First-principles data

| Crystal | Space group | System | Method | Remark | Electron affinity [eV] | experiment |
|---|---|---|---|---|---|---|
| CuPt-ordered InAlP2(11-20) | R3m | 8.1-Å-thick slab | PBE | - | 4.0 | - |
| monoclinic indium monoselenide | - | two-dimensional (2D) nanosheet, N = 3 layers | HSE06@PBE | - | 3.9 | InSe (layered, R3m): electron affinity 4.45 eV (few layers) |
| WMoO6 | Pmn21 | two-dimensional (2D) nanosheet, N = 2 layers | r2SCAN0 | - | 7.2 | - |
| CsRbSe(100) | P4/nmm | 8.6-Å-thick slab | PW91 | - | 1.0 | - |
| Mg2SnZn3S3Se3 | P31m | (10-10) surface, 18.1 Å film | HSE06@PBE | - | 3.3 | - |
| BiInS3 | - | point defect Ge_In in a sheet, 1-in-7 replacement | LDA | doubtful | 5.6 | - |
| clausthalite (lead selenide) | - | (110) slab, 17.4-Å-thick slab | PBE | - | 3.8 | PbSe (Fm-3m): electron affinity 4.2 eV |
| SbVC2 | R3m | two-dimensional (2D) nanosheet, 1-layer | HSE06 | doubtful: the step to a band edge, which was taken from another method's bands, may not hold here | 5.2 | - |
| Sb2STe2 | - | point defect v_S⁰ in a sheet, 35-site supercell | PBEsol | doubtful | 4.8 | - |
| Hf2ZrS6 | C2/m | sheet, 1 layer | RPBE | - | 5.0 | - |
| In2AlAs3(100) | Imm2 | 8.4-Å-thick slab | HSE06 | - | 3.6 | - |
| NaCl-type rubidium hydride(110) | - | 4.2-Å-thick slab | HSE06@PBE | - | 0.8 | - |